Simulation summary

| formula | space group | functional | result | experiment |
|---|---|---|---|---|
| AgCdRhF₆ | P4₂nm, tetragonal | r²SCAN shifted to the HSE06 gap | refractive index at long wavelengths 1.74; electronic permittivity 3.01; refractive index at 589 nm 1.79; birefringence at long wavelengths 0.020; birefringence at 589 nm 0.017; Abbe number 15 | - |
| RbAuSeS₂ | C2/c, monoclinic | r²SCAN+rVV10 shifted to the HSE06 gap | refractive index at long wavelengths 2.41; electronic permittivity 5.82; refractive index at 589 nm 2.64; birefringence at long wavelengths 0.408; birefringence at 589 nm 0.575; onset of direct absorption at 1 per μm 2.61 eV | - |
| Bi₄(Te₂O₁₀)(IO₃)₂Cl₂ | Cc, monoclinic | r²SCAN shifted to the HSE06 gap+SOC | refractive index at long wavelengths 2.15; electronic permittivity 4.62; refractive index at 589 nm 2.23; birefringence at long wavelengths 0.061; birefringence at 589 nm 0.071; Abbe number 18 | - |
| Sr(SH)Br | P6₃mc, hexagonal | r²SCAN+rVV10 shifted to the HSE06 gap | refractive index at long wavelengths 1.79; electronic permittivity 3.22; refractive index at 589 nm 1.83; birefringence at long wavelengths 0.022; birefringence at 589 nm 0.027; Abbe number 32 | - |
| CrSnO4 | C2/m | r²SCAN+U shifted to the HSE06 gap | refractive index at long wavelengths 2.46; electronic permittivity 6.04; refractive index at 589 nm 2.86; birefringence at long wavelengths 0.717; birefringence at 589 nm 1.252; onset of direct absorption at 1 per μm 1.91 eV | - |
| Rb₂CdP₂S₆ | P2₁/c, monoclinic | r²SCAN+rVV10 shifted to the HSE06 gap | refractive index at long wavelengths 2.12; electronic permittivity 4.48; refractive index at 589 nm 2.19; birefringence at long wavelengths 0.162; birefringence at 589 nm 0.177; Abbe number 20 | - |
| Cs₃Pb₂PaO₆ | P-3m1, trigonal | r²SCAN shifted to the HSE06 gap | refractive index at long wavelengths 2.03; electronic permittivity 4.13; refractive index at 589 nm 2.11; birefringence at long wavelengths 0.044; birefringence at 589 nm 0.056; Abbe number 17 | - |
| Zn₂SiO₄ | Pnma, orthorhombic | r²SCAN shifted to the HSE06 gap | refractive index at long wavelengths 1.78; electronic permittivity 3.17; refractive index at 589 nm 1.80; birefringence at long wavelengths 0.028; birefringence at 589 nm 0.029; Abbe number 57 | Zn2SiO4 (willemite, R-3): refractive index = 1.691 (at 589 nm), size of the birefringence = 0.03 (at 589 nm) |
| BaBi₂CoO₂(PO₄)₂ | P2₁/c, monoclinic | r²SCAN+U shifted to the HSE06 gap | refractive index at long wavelengths 1.94; electronic permittivity 3.77; refractive index at 589 nm 1.98; birefringence at long wavelengths 0.061; birefringence at 589 nm 0.070; Abbe number 33 | - |
| Na₆TiCl₈ | R-3m, rhombohedral | r²SCAN+U shifted to the HSE06 gap | refractive index at long wavelengths 1.61; electronic permittivity 2.60; refractive index at 589 nm 1.63; Abbe number 44; onset of direct absorption at 1 per μm 5.86 eV; computed onset above band gap 2.95 eV | - |
| Ba₃SnCl₈ | I4/mmm, tetragonal | r²SCAN+rVV10 shifted to the HSE06 gap | refractive index at long wavelengths 1.84; electronic permittivity 3.37; refractive index at 589 nm 1.88; birefringence at long wavelengths 0.000; birefringence at 589 nm 0.001; Abbe number 27 | - |
| C12H15BN2 | P21/m | r²SCAN+rVV10 shifted to the HSE06 gap | refractive index at long wavelengths 1.76; electronic permittivity 3.09; refractive index at 589 nm 1.80; birefringence at long wavelengths 0.319; birefringence at 589 nm 0.358; Abbe number 24 | - |
| Cs₂AgScI₆ | Fm-3m, cubic | r²SCAN+rVV10 shifted to the HSE06 gap | refractive index at long wavelengths 2.11; electronic permittivity 4.44; refractive index at 589 nm 2.24; Abbe number 9.7; onset of direct absorption at 1 per μm 3.19 eV; computed onset above band gap 0.06 eV | - |
| CsNaPdAs₂ | Cmcm, orthorhombic | r²SCAN+rVV10 shifted to the HSE06 gap | refractive index at long wavelengths 3.18; electronic permittivity 10.1; refractive index at 589 nm 3.48; birefringence at long wavelengths 0.522; birefringence at 589 nm 0.248; onset of direct absorption at 1 per μm 1.45 eV | - |
| CsAuPSe₂S | C2/m, monoclinic | r²SCAN+rVV10 shifted to the HSE06 gap | refractive index at long wavelengths 2.35; electronic permittivity 5.51; refractive index at 589 nm 2.53; birefringence at long wavelengths 0.164; birefringence at 589 nm 0.263; onset of direct absorption at 1 per μm 2.39 eV | - |
| Cs₂PbZnCl₆ | Fm-3m, cubic | r²SCAN+rVV10 shifted to the HSE06 gap | refractive index at long wavelengths 1.89; electronic permittivity 3.56; refractive index at 589 nm 1.94; Abbe number 22; onset of direct absorption at 1 per μm 4.38 eV; computed onset above band gap 0.84 eV | - |
| Na6NiF8 | Fm-3m | r²SCAN+U shifted to the HSE06 gap | refractive index at long wavelengths 1.36; electronic permittivity 1.84; refractive index at 589 nm 1.36; Abbe number 85; onset of direct absorption at 1 per μm 8.07 eV; computed onset above band gap 1.55 eV | - |
| BiCoSe | P2₁3, cubic | r²SCAN shifted to the HSE06 gap+SOC | refractive index at long wavelengths 5.15; electronic permittivity 26.5; refractive index at 589 nm 4.54; onset of direct absorption at 1 per μm 0.88 eV; computed onset above band gap 0.17 eV; onset of direct absorption at 10 per μm 1.11 eV | - |
| LaBiAl₂O₆ | Imm2, orthorhombic | r²SCAN shifted to the HSE06 gap | refractive index at long wavelengths 2.16; electronic permittivity 4.66; refractive index at 589 nm 2.21; birefringence at long wavelengths 0.025; birefringence at 589 nm 0.029; Abbe number 32 | - |
| BiSb₃Te₆ | P2₁/m, monoclinic | r²SCAN+rVV10 shifted to the HSE06 gap | refractive index at long wavelengths 4.79; electronic permittivity 23.0; refractive index at 589 nm 5.24; birefringence at long wavelengths 0.641; birefringence at 589 nm 0.696; onset of direct absorption at 1 per μm 0.89 eV | - |
| C₃₀H₂₂N₄O₈ | P-1, triclinic | r²SCAN+rVV10 shifted to the HSE06 gap | refractive index at long wavelengths 1.81; electronic permittivity 3.27; refractive index at 589 nm 1.86; birefringence at long wavelengths 0.404; birefringence at 589 nm 0.457; Abbe number 21 | - |
| KZnSF | P6₃mc, hexagonal | r²SCAN shifted to the HSE06 gap | refractive index at long wavelengths 1.85; electronic permittivity 3.40; refractive index at 589 nm 1.90; birefringence at long wavelengths 0.209; birefringence at 589 nm 0.246; Abbe number 22 | - |
| CuScAs₂O₇ | C2, monoclinic | r²SCAN shifted to the HSE06 gap | refractive index at long wavelengths 1.91; electronic permittivity 3.65; refractive index at 589 nm 1.99; birefringence at long wavelengths 0.156; birefringence at 589 nm 0.224; onset of direct absorption at 1 per μm 2.61 eV | - |
| Ba₂YFe₃O₈ | P4/mmm, tetragonal | r²SCAN+U shifted to the HSE06 gap | refractive index at long wavelengths 2.16; electronic permittivity 4.65; refractive index at 589 nm 2.24; birefringence at long wavelengths 0.003; birefringence at 589 nm 0.004; onset of direct absorption at 1 per μm 3.35 eV | - |
| LiSrLaS₃ | Pnma, orthorhombic | r²SCAN shifted to the HSE06 gap | refractive index at long wavelengths 2.30; electronic permittivity 5.30; refractive index at 589 nm 2.42; birefringence at long wavelengths 0.034; birefringence at 589 nm 0.049; Abbe number 14 | - |
| K₂Hf(OH)₆ | R-3, rhombohedral | r²SCAN+rVV10 shifted to the HSE06 gap | refractive index at long wavelengths 1.63; electronic permittivity 2.67; refractive index at 589 nm 1.65; birefringence at long wavelengths 0.005; birefringence at 589 nm 0.005; Abbe number 60 | - |
| Ra2UHfO6 | Fm-3m | r²SCAN+U shifted to the HSE06 gap | refractive index at long wavelengths 2.06; electronic permittivity 4.23; refractive index at 589 nm 2.11; onset of direct absorption at 1 per μm 2.86 eV; computed onset above band gap 0.18 eV; onset of direct absorption at 10 per μm 5.80 eV | - |
| BiSbTeSe₂ | R3m, rhombohedral | r²SCAN+rVV10 shifted to the HSE06 gap | refractive index at long wavelengths 4.72; electronic permittivity 22.2; refractive index at 589 nm 6.12; birefringence at long wavelengths 0.370; birefringence at 589 nm 0.953; onset of direct absorption at 1 per μm 0.92 eV | BiSbTeSe2 (alloy, R-3m): electronic permittivity = 35 (in the basal plane, infrared reflectance and interference fringes) |
| CaFeTeO₆ | P-31c, trigonal | r²SCAN+U shifted to the HSE06 gap | refractive index at long wavelengths 2.18; electronic permittivity 4.75; refractive index at 589 nm 2.01; birefringence at long wavelengths 0.443; birefringence at 589 nm 1.816; onset of direct absorption at 1 per μm 1.75 eV | - |
| Ba₂PdCrO₆ | P-3m1, trigonal | r²SCAN shifted to the HSE06 gap | refractive index at long wavelengths 2.21; electronic permittivity 4.88; refractive index at 589 nm 2.31; birefringence at long wavelengths 0.361; birefringence at 589 nm 0.428; onset of direct absorption at 1 per μm 2.55 eV | - |
| K₂(HF)₄(HF₂)F | P2₁/c, monoclinic | r²SCAN shifted to the HSE06 gap | refractive index at long wavelengths 1.33; electronic permittivity 1.78; refractive index at 589 nm 1.34; birefringence at long wavelengths 0.018; birefringence at 589 nm 0.019; Abbe number 130 | - |
| Ce₄ZrO₁₀ | R-3m, rhombohedral | r²SCAN shifted to the HSE06 gap | refractive index at long wavelengths 2.37; electronic permittivity 5.62; refractive index at 589 nm 2.49; birefringence at long wavelengths 0.018; birefringence at 589 nm 0.026; Abbe number 14 | - |